Ba₂BiSb₂ (Immm) | DFT-r2SCAN | calculated energy band gap 0.0 eV
S₄SnTl₄ (P2₁/c) | DFT-HSE06 | calculated minimum vertical gap between the valence and conduction bands 2.24 eV; vs experiment: band gap 2.0 eV
NaO₆Re₂ (Fm3̄m) | r2SCAN with the coupling to phonons | γ (r2SCAN) 6.40 mJ/(mol K²)
AgCdPd₂ (I4/mmm) | linear response in PBEsol | λ 0.09
BiLaNb₂O₈ (C2) | DFT-HSE06 | calculated minimum vertical gap between the valence and conduction bands 4.32 eV
gallium fluoride (GaF₃) (Pm3̄m) | DFT-HSE06 | calculated energy band gap 7.1 eV; vs experiment: GaF3 (R-3c): band gap 9.8 eV
InNbO3 (I41md) | DFT-HSE06 | calculated energy band gap 0.4 eV
calcium magnesium tungstate (Ca₂MgWO₆) (P2₁/c) | DFT-r2SCAN | ΔEf -3.0 eV atom⁻¹
CuLaSi₃ (I4mm) | anisotropic Eliashberg theory in PBEsol | Tc obtained by solving the anisotropic Eliashberg equations 2.6 K
ThRuSb (P-62m) | DFT-r2SCAN | net magnetic moment μ 0.0 μB/atom
α-hafnium nitride bromide | a calculation of effective masses (r2SCAN on HSE06+D3's structure, without spin-orbit coupling) | hole effective mass in the heaviest direction 35.24 m_0 | splitting between the top two valence bands at the VBM 0.64 eV | smallest splitting between the lowest and next conduction bands near the conduction band minimum 1.01 eV | smallest energy separation to the next band among states near the valence band maximum 0.60 eV
Cd3TeO6 (R-3) | r2SCAN+rVV10 | density 6.96 g/cm³ | formation energy with respect to competing phases -52 meV atom⁻¹ | atomisation energy per atom 3.73 eV atom⁻¹
potassium nitrate (KNO₃) (R3m) | DFT-r2SCAN | cell volume per atom 15 A^3/atom; vs experiment: volume 15.04 Å³/atom (123 K, diffraction)
PdPtAl2 (Fm-3m) | DFT-r2SCAN | photon-energy span of the hyperbolic band 0.00 eV | metric chroma (C*) 36 | L* colour parameter 75 | redness (a*) 28 | color coordinate b* 22 | minimum plasma frequency over polarization directions 8.08 eV
La2NH (R-3m) | DFT-r2SCAN | ωp,min over all directions 2.49 eV | maximum directional plasma frequency ωp,max 3.39 eV | rms Fermi velocity 3.93 10⁵ m/s | ρλ 20.7 10⁻¹⁶ Ω m² | resistivity × electron MFP, best axis 17.6 10⁻¹⁶ Ω m² | highest ρλ among the transport axes 31.8 10⁻¹⁶ Ω m²
AsKSnTe (Pca2₁) | at 0 K, r2SCAN | maximum rij^S 5.97 pm/V | maximum clamped electro-optic figure of merit n³r 114.7 pm/V | constant-strain n³r normalised by the permittivity along the field for the most favourable direction 11.62 pm/V